compound  symmetry  case  theory  remark  result  measured
SnPtS₄  -  isolated sheet, +2% in-plane biaxial strain  TPSS  -  calculated smallest direct gap 1.847 eV  -
Ge₂Au₂Te₅  P3̄m1, trigonal  -  rVV10  -  volume 27.2 Å³ per atom  -
NbSiC2  P3m1  -2.4% uniaxial strain along [0001]  r2SCAN  -  mean transverse strain 0.638 %  -
Hf2Ti2S7Se  Cm  -  r2SCAN  -  energy of formation -1.62 eV per atom  -
nickel selenide (NiSe)  Fm3̄m, cubic  +1.5% biaxial strain in (001), no Poisson relaxation  PBEsol  -  density of states within about 0.2 eV of the Fermi level 0.753 states/eV per atom; mean Fermi velocity 6.870 10⁵ m/s; energy relative to the unstrained cell 6.065 meV/atom; mean in-plane stress, positive in tension 4.416 GPa  -
Ti₃TlC  Pm3̄m, cubic  in the unit cell of Ti₃AlC  PBE  -  density of states within about 0.2 eV of the Fermi level 0.789 states/eV per atom  -
gallium phosphide (GaP)  R3̄m, rhombohedral  -  PET-OMAD-S (machine-learned potential)  -  transverse speed of sound in a polycrystal 3.199 km/s; elastic Debye temperature 389.1 K  GaP (F-43m): transverse speed of sound = 3.75 km/s, Debye temperature = 446 K (300 K)
LiIr  P6̄m2, hexagonal  under +4.5% shear between [0001] and [112̄0]  SevenNet-l3i5 (machine-learned potential)  -  energy relative to the unstrained cell 1.502 meV/atom; shear stress 0.776 GPa  -
silicon carbide (SiC)  P3m1, trigonal  biaxially strained by -2.4% in the (101̄0) plane  GFN1-xTB (tight binding)  -  energy relative to the unstrained cell 19.08 meV/atom; mean in-plane stress, positive in tension -11.59 GPa  -
ordered Ta₀.₅Nb₀.₅P  P3m1, trigonal  -  PBE  -  energy of formation -0.16 eV per atom  -
ordered GeS₀.₅Se₁.₅  C2, monoclinic  +2% biaxial strain in (100), no Poisson relaxation  SevenNet-0 (machine-learned potential)  -  energy relative to the unstrained cell 1.897 meV/atom; mean in-plane stress, positive in tension 0.515 GPa  -
BiSbS₃  R3m, rhombohedral  at p = 8 GPa  rSCAN  -  density of states within about 0.2 eV of the Fermi level 0.200 states/eV per atom  -
Cr₆Cu₂CN  Fm3̄m, cubic  +3.6% biaxial strain in (111), no Poisson relaxation  PBEsol  -  mean distance to the nearest neighbour 2.071 Å; shortest distance from Cr to its first shell of neighbours 1.914 Å; longest distance from Cr to its first shell of neighbours 1.935 Å  -
W3HfSi5  Cm  -  LDA  -  volume 14.5 Å³ per atom  -
BaTi₂HfO₆  R32, rhombohedral  at p = 6 GPa  PBEsol  -  density of states within about 0.2 eV of the Fermi level 0.442 states/eV per atom; spin polarisation near the Fermi level 25.71 %; largest spin moment on one atom 0.481 μB  -
hexagonal molybdenum ditelluride  -  biaxially strained by +3% in the (0001) plane  rev-vdW-DF2  -  volume 26.5 Å³ per atom  unstrained MoTe2 (P63/mmc): volume = 24.96 Å³/atom (diffraction)
ordered HgSe₀.₅Te₀.₅  R3m, rhombohedral  -  PBEsol  -  volume 31.6 Å³ per atom  -
In2Ga2P3Sb  Amm2  +1% biaxial strain in the (010) plane  LAK  -  calculated band gap 0.25 eV  -
Li2PtCd  F-43m  -  r2SCAN  -  energy of formation -0.48 eV per atom  -
RuCo2Si6  P-3m1  -  rev-vdW-DF2  -  calculated band gap 0.00 eV  -
ordered Si₀.₅Sn₀.₂₅Ge₀.₂₅  P31m, trigonal  biaxially strained by -1% in the (0001) plane  GFN1-xTB (tight binding)  -  energy relative to the unstrained cell 2.296 meV/atom; mean in-plane stress, positive in tension -1.430 GPa  -
Ga₃AlN₂P₂  P3m1, trigonal  biaxially strained by -1% in the (112̄0) plane  PBEsol  -  density of states within about 0.2 eV of the Fermi level 0.081 states/eV per atom; energy relative to the unstrained cell 2.142 meV/atom; mean in-plane stress, positive in tension -2.220 GPa  -
ordered Hf₀.₅Zr₀.₅O₂  P4̄m2, tetragonal  [110] axis strained uniaxially by +1%  HSE06@PBE  -  calculated band gap 6.23 eV  -
La₂LuAl₃O₉  Cmmm, orthorhombic  at p = 6 GPa  PBE  -  volume 10.4 Å³ per atom  -
ordered GeS₀.₅Se₀.₅  Pm, monoclinic  biaxially strained by +2% in the (001) plane  HSE06@PBE  -  calculated band gap 1.68 eV  unstrained GeS0.5Se0.5 (alloy, Pnma): band gap = 1.28 eV (optical absorption)
Y₄In₄AlGaN₁₀  Pm, monoclinic  -  PET-MAD-S 1.6 (machine-learned potential)  without LO-TO splitting  top optical phonon 633 cm⁻¹  -
InSbTe₃  Immm, orthorhombic  at p = 2 GPa  PBE  doubtful  density of states within about 0.2 eV of the Fermi level 0.377 states/eV per atom  -
ordered Li₉Sn₂.₅Si₁.₅  P3m1, trigonal  -  PBE  -  volume 17.6 Å³ per atom  -
Sc5SbSe9  -  sheet  PBEsol  -  mean electron mass 0.60 electron masses  -
hcp silver  P6₃/mmc, hexagonal  hexagonal close-packed starting structure  PBEsol  -  density of states within about 0.2 eV of the Fermi level 0.289 states/eV per atom; mean Fermi velocity 12.91 10⁵ m/s; energy relative to the R-3m structure 2.31 meV/atom  -
wurtzite GaAs  P63mc  -  PW91  -  calculated band gap 0.16 eV  GaAs (phase not stated): band gap = 1.42 eV (approximate, undoped)
Zr2TiPdSi4  Pm  -3.6% biaxial strain in the (001) plane, other dimensions held  PBE  -  mean distance to the nearest neighbour 2.453 Å; shortest distance from Zr to its first shell of neighbours 2.574 Å; longest distance from Zr to its first shell of neighbours 3.235 Å  -